PBEsol run on Y4InN5 (#166), on the lattice of Sc4InN5 finished: avg. NN distance r_NN = 2.249 Å, mean distance d_avg of the 6 nearest atoms from the Y site = 2.265 Å
GW (G0W0 from PBE) run on MgScGaO4 (#160) finished: calculated lowest direct bandgap = 4.841 eV
HSE06@PBE run on ordered NaBr0.25Cl0.75 (#221), +4.5% biaxial strain in the (001) plane finished: calculated band-gap energy = 5.9 eV
PBE run on NbW3S8 (P-6m2) (remark: doubtful: it includes the strain energy of another functional's geometry) finished: formation energy = -0.9 eV/atom
AM05 run on TiGe2O6 (#21) finished: formation energy = -2.0 eV/atom
PBEsol run on GeSiAs2O (#9) finished: D_calc = 4.340 g/cm3, avg. NN distance r_NN = 1.981 Å, a = 10.53 Å, length of lattice vector b = 6.352 Å, lattice parameter c = 6.099 Å, lattice parameter β (conventional cell) = 90.41 deg
r2SCAN run on α-NiS (#194) finished: formation energy = -0.4 eV/atom [lab value: formation enthalpy = -92.8 kJ/mol (NiAs type, 298 K)]
PBE run on ordered Ta1.5Nb0.5S5 (#99) finished: formation energy = -0.5 eV/atom
r2SCAN run on WMo2N3 (#187), -1% biaxial strain in the (11-20) plane finished: average volume per atom = 10 Å³ per atom
PET-OMAD-S (machine-learned potential) run on open-framework Si (Si24) (#63) finished: average volume per atom = 22 Å³ per atom [lab value: Si (Fd-3m): volume = 20.02 Å³/atom (298 K, diffraction)]
MACE-MPA-0 (machine-learned potential) run on Al2SnO5 (#63) finished: minimum optical phonon frequency ω_min at the Γ point (imaginary modes negative) = 120.8 cm-1
PBE run on zircon-type GdVO4, +2% biaxial strain in the (110) plane, other dimensions held finished: avg. NN distance r_NN = 1.846 Å, shortest bond length from V to its first coordination sphere = 1.734 Å, d_max from V to its first coordination shell = 1.734 Å